Calculated properties

Task: estimate the HSEsol result for hcp Tb (space group P63/mmc) (remark: 4f moments left out).
Answer: magnetic moment 0.63 μB per atom
In the lab, it shows a saturation moment per atom of 9.34 μB (low-temperature saturation magnetization).